Computed values

## Co6 Ge6 Mg1 (P6/mmm)
GGA-PBE results
unit-cell parameter a: 5.067 Å
lattice constant c: 7.714 Å
ρ_calc: 7.879 g/cm^3
nearest-neighbor distance averaged over all atoms: 2.448 Å
experiment: a = 5.071, c = 7.745 Å (diffraction)

## Fe4 Pb1 Si3 (R3)
MACE-MPA-0 (machine-learned potential) results
elastic constant C44: 55.31 GPa

## Cd6SSe2Te3 (Cm)
Stillinger-Weber (force field) results
G_Hill: 25.17 GPa
modulus of elasticity (Hill average): 64.34 GPa

## C1 V2 (Fd-3m)
GFN1-xTB (tight binding) results
remark: doubtful: the cell is unstable against strain in DFT
bulk elastic modulus: 126 GPa

## O2 Ti1 (P3121), keeping the SnO2 lattice
GGA-PBEsol results
total (electronic + ionic) dielectric constant: 8.6
experiment: unstrained O2 Ti1 (rutile, P42/mnm): static permittivity = 100 (298 K)

## rutile SnO2 (P42/mnm), +2.4% equibiaxial strain in (110)
HSE06@PBE results
calculated direct gap Eg,dir: 1.848 eV
experiment: unstrained SnO2 (rutile, P42/mnm): band gap = 3.59 eV (direct forbidden)

## ordered HgS0.5Se0.5 (P3m1)
GGA-PBE results
ρ_calc: 7.348 g/cm^3
nearest-neighbor distance averaged over all atoms: 2.632 Å
unit-cell parameter a: 4.338 Å
lattice constant c: 7.103 Å
⟨dNN⟩ (Hg site, 4-fold coordination): 2.660 Å

## ordered Zr0.5Ti0.5O2 (I-4m2)
SCAN results
mean atomic volume: 12.9 Å3/atom